Simulation summary

| Formula | Space group | Case | observed | Method | Result |
|---|---|---|---|---|---|
| ReW₃S₅Se₃ | P3m1, #156 | - | - | optB88-vdW | E_f -0.76 eV per atom |
| Tl₃AsSe₃ | R3m, #160 | - | density 7.83 g/cm³, a = 9.87, c = 7.094 Å (single crystal) | r2SCAN | ρ 7.290 g cm⁻³; mean nearest-neighbour distance 2.733 Å; unit-cell parameter a 10.07 Å; unit-cell parameter c 7.192 Å; average first-shell bond length around the Se site 2.402 Å |
| CsHClF | Ima2 | - | - | PBEsol | unit-cell parameter a 8.347 Å; unit-cell edge length b 6.883 Å; unit-cell parameter c 6.719 Å; ρ 3.241 g cm⁻³; mean nearest-neighbour distance 1.754 Å |
| InScN₂ | C2/m, #12 | - | - | r2SCAN | calculated Eg 2.09 eV |
| In2GaAs3 | Imm2 | - | - | HSEsol | calculated direct gap Eg,dir 0.506 eV |
| La2MoN2O2 | P-6m2 | - | - | revPBE | net magnetic moment μ 0.16 μB per atom |
| Cu | Fd3̄m, #227 | - | Cu (Fm-3m): volume 11.81 Å³/atom (diffraction) | PBE | V/N 12.8 Å³ per atom |
| Zr₂N₂O | C2/m, #12 | - | - | PBEsol | ρ 6.286 g cm⁻³; mean nearest-neighbour distance 2.133 Å; unit-cell parameter a 13.56 Å; unit-cell edge length b 3.281 Å; unit-cell parameter c 8.197 Å; lattice parameter β (conventional cell) 100.3 deg |
| Co2Ag | P-3m1 | - | - | PET-OMat-S (machine-learned potential) | incompressibility 141 GPa |
| PdPtFeMn | Cmmm, #65 | +2% (001) biaxial strain, out-of-plane dimension fixed | - | PBEsol | mean nearest-neighbour distance 2.639 Å; shortest bond length from Mn to its first coordination sphere 2.687 Å; longest Mn bond length in the first coordination shell 2.771 Å |
| Nb₂Hf₃Se₈Te₂ | P3m1, #156 | at the lattice parameters of Hf₃V₂Se₈Te₂ | - | PBE | D(E) averaged from about 0.4 eV below to about 0.4 eV above EF 0.403 states/eV per atom |
| TiNbCSi | R3m | - | - | PET-OMAD-S (machine-learned potential) | VRH shear modulus G 61.81 GPa; Young's modulus E in the Hill approximation 165.6 GPa; C11 269.5 GPa; C12 112.1 GPa; C13 120.6 GPa; C33 310.0 GPa |